rhombohedral In2Zn2S5 (R3m), atomically thin sheet, 2L; PBEsol+D3(BJ) (remark: doubtful); work function: 3.65 eV
trigonal Mo3W2Nb2C7 (P3m1); HSE06 hybrid DFT; density of states within about 0.4 eV of the Fermi level: 0.274 states/eV per atom
orthorhombic TlF3 (Pnma); PET-MAD-S 1.6 (machine-learned potential); volume: 12.5 Å³/atom; vs experiment: volume 12.40 Å³/atom (diffraction)
cubic Sc3SiC (Pm-3m), Ge-on-Si substitution, 1 of 7 replaced; GGA-PBEsol; density of states within about 0.4 eV of the Fermi level: 0.429 states/eV per atom
monoclinic Ge2Sb4S3Te5 (Cm), Se-on-S substitution (site 1 of 3), 1 of 9 replaced; r2SCAN meta-GGA; computed gap between filled and empty levels: 0.000 eV
triclinic KAsH (P1); PET-MAD-S 1.6 (machine-learned potential); volume: 27.6 Å³/atom
hcp Ru (P63/mmc); GGA-PBEsol; volume: 13.3 Å³/atom; vs experiment: volume 13.57 Å³/atom (diffraction)
orthorhombic ZnSn3O4 (Amm2), atomically thin sheet, 3L; r2SCAN meta-GGA; mean electron effective mass: 0.50 m_e
tetragonal ZnCdSiGeAs4 (I-4); GGA-PBEsol; hole mass (harmonic mean over directions): 0.086 m_e; shear modulus (Hill average): 35.36 GPa; Young's modulus (Hill average): 90.25 GPa; elastic constant C11: 101.0 GPa; elastic constant C12: 50.10 GPa; elastic constant C13: 51.99 GPa
tetragonal SnIn4Mg4 (I4/mmm); MACE-MPA-0 (machine-learned potential); bulk modulus: 39 GPa
Hf4Sb2AsP (P-3m1), (11-20) surface, 5.7 Å film; HSE06 hybrid DFT; density of states within about 0.2 eV of the Fermi level: 0.244 states/eV per atom
tetragonal CoYSi (P4/nmm), Sc-on-Y substitution, 1 of 8 replaced; DFT-LDA; density of states within about 0.4 eV of the Fermi level: 0.868 states/eV per atom; net spin moment of the cell: 0.001 μB; largest spin moment on one atom: 0.000 μB
CaMgAgInSe4 (I-4); PET-MAD-S 1.6 (machine-learned potential); formation energy: -1.12 eV/atom
Ba2SnTe3 (C2/c); HSE06 hybrid DFT; computed smallest direct gap: 2.345 eV
(11-20)-oriented rhombohedral Zn3Mg2STe4 surface (R3m), 6.4 Å thick film; DFT-LDA; ionization energy: 5.42 eV
orthorhombic Fe3O4 (Amm2), Ga-on-Fe substitution (site 1 of 2), 1 of 18 replaced; HSE06 hybrid DFT (remark: doubtful: the cell isn't fully relaxed); density of states within about 0.4 eV of the Fermi level: 0.002 states/eV per atom; net spin moment of the cell: 5 μB; largest spin moment on one atom: 4.109 μB
(010)-oriented monoclinic ScYO4 surface (Cm), 3.5 Å thick film; MACE-MPA-0 (machine-learned potential); surface energy: 1.00 J/m2
Pd2Te3 (P-3m1), (10-10) surface, 10.6 Å film; r2SCAN meta-GGA; work function: 4.83 eV
NbV3As4Te4 (C2); HSE06 hybrid DFT; net magnetic moment: 0.32 μB/atom
Zn3Sr2O5, film, in (010) orientation,, thickness t ≈ 8 Å (ordered-cell indices), Hg substitution at the outermost Zn sites; HSE06 hybrid DFT; ionization energy: 5.14 eV
orthorhombic Mo10Nb3TaTi2 (Pmmm); r2SCAN meta-GGA; density of states within about 0.4 eV of the Fermi level: 0.780 states/eV per atom; energy of mixing from TiTa2Mo5 and TiNb2Mo5 in the I4/mmm structure: -0.308 meV/atom
Ga3NPSb (Imm2), (100) surface, 5.5 Å film; HSE06 hybrid DFT (remark: doubtful: it includes the strain energy of another functional's geometry); surface energy: 0.59 J/m2
rhombohedral Al2AgCo2 (R3m); SOGGA; density of states within about 0.4 eV of the Fermi level: 0.891 states/eV per atom; spin polarisation near the Fermi level: -42.45 %; largest spin moment on one atom: 1.221 μB
orthorhombic Al3Ga2P3Sb2 (Imm2); HSE06 hybrid DFT; lattice constant a: 4.057 Å; lattice constant b: 20.27 Å; lattice constant c: 5.743 Å; density: 3.915 g/cm³; mean distance to the nearest neighbour: 2.431 Å; shortest distance between two atoms: 2.381 Å
Nb2AlC MAX phase (P63/mmc), Mo substituting for Al, 1 in 8; GGA-PBEsol (remark: doubtful); substitution energy: 1.99 eV
tetragonal BiSr4Te2Br (I4/mmm), neutral antisite Br on the Te sublattice, simulation box of 32 atoms; r2SCAN meta-GGA; mean outward shift of the defect site's first shell of neighbours: 0.055 Å; largest shift of a host atom: 0.086 Å
monoclinic Zn4CdTe5 (Cm), neutral native Te interstitial, 30-atom cell, μi = μi(pure element); r2SCAN meta-GGA; formation energy: 2.43 eV
tetragonal GaAg2BO4 (I-4); MACE-MPA-0 (machine-learned potential); elastic constant C44: 35.38 GPa; Poisson's ratio (Hill average): 0.384; longitudinal speed of sound in a polycrystal: 5.115 km/s; transverse speed of sound in a polycrystal: 2.220 km/s; elastic Debye temperature: 328.8 K
CsLiI2 (P4/nmm), neutral I vacancy (6-fold site), 64-atom cell, from the pure elements; r2SCAN meta-GGA; formation energy: 4.01 eV
ZrRuFeSn (F-43m); GGA-PBEsol; density of states within about 0.4 eV of the Fermi level: 0.361 states/eV per atom
(110)-oriented triclinic BaAs2Te2Se6 surface (P-1), 8.6 Å thick film; GGA-PBEsol; electron affinity: 4.00 eV
ScIn3GaN5 (R3m), neutral In vacancy (site 2 of 3), 30-atom cell; DFT-LDA; computed gap between filled and empty levels: 0.031 eV